Computed values

Sr3Ti2ZrO9 in P-3m1, +2.4% biaxial strain in the (0001) plane; HSE06; computed lowest direct band-gap energy E_dir: 3.734 eV
RbCsH2S2 in Pm, (100) in-plane biaxial strain of -0.75%; r²SCAN (remark: doubtful: the differences between the cells may be largely numerical noise or rounding; without LO-TO splitting); highest phonon wavenumber at q = 0 (without LO–TO splitting): 2664 1/cm
PbBaF6 in R-3m; r²SCAN; mean atomic volume: 15.9 Å^3/atom; vs experimental value: volume 15.08 Å³/atom (diffraction)
GaAl3N3P in Cm, +3% biaxial strain in the (010) plane, other dimensions held; HSE06; computed E_gap: 0.00 eV
Sn2Pb2S3Se in R-3m; PET-OMAD-S (machine-learned potential) (remark: without LO-TO splitting); highest phonon wavenumber at q = 0 (without LO–TO splitting): 217 1/cm
GaAgTe2 in R3m; r²SCAN; mean atomic volume: 31.3 Å^3/atom; vs experimental value: GaAgTe2 (I-42d): volume 29.51 Å³/atom (diffraction)
Mn3Hg2S2Te3 in R3m; r²SCAN (remark: not the ground state); density: 5.735 g/cm³; avg. NN distance r_NN: 2.594 angstrom; cell length a: 4.361 angstrom; unit-cell edge length c: 53.42 angstrom; avg. 1NN shell distance (Mn site): 2.635 angstrom
HfSn2SiO8 in C2/m; HSE06; computed E_gap: 4.28 eV
BaCu2GeS3Se in P1, -2% biaxial strain in the (100) plane; r²SCAN; computed lowest direct band-gap energy E_dir: 0.952 eV
CdSiP2 chalcopyrite; HSE06; lowest zone-center optical phonon frequency (negative if imaginary): 70.66 1/cm
Nb4Ta3 in I4/mmm; GGA-PBEsol; electronic density of states near the Fermi level (within about 0.2 eV): 1.472 states/eV per atom; VRH shear modulus G: 51.43 GPa; polycrystalline Young's modulus (Hill): 141.7 GPa; elastic tensor component C11: 278.6 GPa; elastic tensor component C12: 150.3 GPa; elastic tensor component C13: 150.5 GPa
A15 Mo3Sn in Pm-3n; HSE06; formation energy from the elements: 0.07 eV atom⁻¹
Zn2MgTe3 in P31m; PET-OMAD-S+D3(BJ) (machine-learned potential); Tr(κ_L)/3 at 300 K: 6.143 W/m-K; κ_L (⊥ c, 300 K): 6.123 W/m-K; c-axis phonon thermal conductivity κ_ph at T = 300 K: 6.184 W/m-K; direction-averaged lattice contribution to the thermal conductivity at 300 K with every element isotopically pure: 6.289 W/m-K
BaRbSbCl6 in P312; GGA-PBEsol; orientationally averaged electronic relative permittivity ε_r,∞: 2.899; directionally averaged long-wavelength refractive index: 1.703; n_e − n_o: -0.110
CdHgSTe in R3m; HSE06; computed E_gap: 0.00 eV
MnTiBaP2O in Pmmm, keeping the BaTiMnAs2O lattice; HSE06 (remark: doubtful); lowest zone-center optical phonon frequency (negative if imaginary): -36.72 1/cm